Formula; Space group; System; Functional; Remark; Result; lab value
InAlZn2; P4/mmm; -; optB88-vdW; -; density of states within about 0.2 eV of the Fermi level 0.356 states/eV per atom; -
ZrCd2; Fddd, #70; -; DFT (r2SCAN); -; volume 21.8 Å³/atom; -
Ba2ZrSnO6; P4/mmm, #123; -; MS2; -; calculated band gap 2.79 eV; BaZr0.5Sn0.5O3 (alloy, Pm-3m): band gap 4.2 eV (UV-vis diffuse reflectance at room temperature)
Nb5Mo; Cmmm; -2.4% uniaxial strain along [010]; hybrid DFT (HSE06); -; volume 17.3 Å³/atom; -
SrBO3; P1, #1; -; hybrid DFT (HSE06); -; calculated smallest direct gap 6.328 eV; -
Al2AsSb; P-4m2, #115; -; SCAN; -; "elastic constant C13 47.42 GPa; elastic constant C33 100.0 GPa; elastic constant C44 47.86 GPa; Poisson's ratio (Hill average) 0.256; Vickers hardness (empirical estimate) 5.683 GPa; longitudinal speed of sound in a polycrystal 5.353 km/s"; -
ScSiTe3; P-31m, #162; -; r2SCAN+rVV10; -; calculated smallest direct gap 1.194 eV; -
AlSb; F-43m, #216; +2.25% shear strain between [110] and [001]; hybrid DFT (HSE06); -; "mean distance to the nearest neighbour 2.660 Å; shortest distance from Al to its first shell of neighbours 2.660 Å; longest distance from Al to its first shell of neighbours 2.683 Å"; -
MnNiCu2; I4/mmm, #139; -; DFT (r2SCAN); -; calculated band gap 0.00 eV; -
LiCa2AgBr6; R3; +4.5% uniaxial strain along [1-100]; HSE06+BSE; -; "binding energy of the lowest direct exciton 0.835 eV; energy of the lowest bright exciton 3.801 eV; refractive index at 589 nm with excitons 2.005"; -
CaMgGa3; I-4m2, #119; -; DFT (r2SCAN); without LO-TO splitting; highest zone-center phonon 265 cm-1; -
Sn7C; P-43m, #215; +3% shear strain between [001] and [110]; DFT (r2SCAN); -; "density of states within about 0.2 eV of the Fermi level 0.289 states/eV per atom; energy relative to the unstrained cell 2.135 meV/atom; shear stress 0.799 GPa"; -
Sc3GaAl3Ge2; P-62m, #189; -; AM05; -; volume 17.4 Å³/atom; -
Mg2AuRh; Fm-3m, #225; -; r2SCAN+SOC; -; "density of states within about 0.2 eV of the Fermi level 0.464 states/eV per atom; mean Fermi velocity 5.914 10⁵ m/s"; -
Nb2V2Au3; P3m1; -; DFT (r2SCAN); "not the ground state; doubtful: two programs disagree under PBEsol"; largest spin moment on one atom 2.420 μB; -
Lu4S3O4; Amm2, #38; -; optB88-vdW; doubtful: it includes the strain energy of another functional's geometry; formation energy -3.11 eV/atom; -